When lithium metasilicate (Li₂SiO₃) (Cmc2₁) is calculated with HSEsol, the calculated energy band gap is 7.2 eV.

When spinel MnFe2O4 (Fd-3m) (on the r2SCAN+U structure) is calculated with r²SCAN0, the calculated direct band gap is 2.94 eV.

We ran B3LYP on AgHf (P4/nmm) and found that its volume per atom is 20 Å3/atom.

When CrB-type scandium monosilicide is calculated with r²SCAN0, the volume per atom is 18 Å3/atom.

When AgTi₂ (I4/mmm) is calculated with r²SCAN+rVV10, the atomization energy per atom is 4.38 eV atom⁻¹.

When cubic cobalt(II) oxide (Fm-3m) is calculated with MS2 (remark: without LO-TO splitting), the highest Γ-point phonon frequency is 425 cm⁻¹. As measured, it has a highest zone-centre phonon of 363.1 cm⁻¹ (distorted rocksalt, antiferromagnetic, single crystal, 8 K, infrared reflectivity).

When stibnite (antimony trisulfide) is calculated with HSE06+D3 (remark: without LO-TO splitting), the highest Γ-point phonon frequency is 357 cm⁻¹.

When Zn2MoO4(TeO3) (P21) is calculated with HSE06+D3 (remark: D3 may have made this false), the calculated direct band gap is 4.90 eV.